formula & symmetry & case & method & remark & result & experiment \\
\hline
O6 Pb2 Sn1 Zr1 & No. 38 & -2.25% (100) biaxial strain, out-of-plane dimension fixed & PBEsol & - & mean electron mass 0.30 electron masses & - \\
2H-tungsten diselenide & - & -3.6% [0001] uniaxial strain & LDA & - & volume 18.9 Å³ per atom & unstrained WSe2 (P63/mmc): volume 20.15 Å³/atom (diffraction) \\
F5 Mo2 N5 Sn2 & No. 6 & - & PBEsol & - & energy of formation -0.95 eV per atom & - \\
GaVC2 & P3m1 & +3% uniaxial strain along [0001] & r2SCAN & doubtful: it relaxed to a cell whose proportions differ from the given one's by over 8% & volume 12.2 Å³ per atom & - \\
antimony sulfobromide & No. 62 & +2% equibiaxial strain in (010) & PBEsol & - & computed smallest direct gap 1.737 eV & unstrained SbSBr (Pnma): optical gap 2.2 eV (approximate, light absorption) \\
Zr6GaSn & P-6m2 & - & PBE & doubtful: the average over energy may be far from the value at the Fermi level itself, and can even change the other way & density of states within about 0.2 eV of the Fermi level 0.644 states/eV per atom & - \\
zinc-blende ZnSe & F-43m & +1.2% biaxial strain in the (001) plane & WC & - & hole mass (harmonic mean over directions) 0.232 m_e; energy relative to the unstrained cell 1.327 meV/atom; mean in-plane stress, positive in tension 0.759 GPa & unstrained ZnSe (zincblende, F-43m): hole mass 0.6 m_e (300 K) \\
C2 Ge1 Pb1 & No. 115 & - & PET-OMat-S (machine-learned potential) & without LO-TO splitting & top optical phonon 617 cm⁻¹ & - \\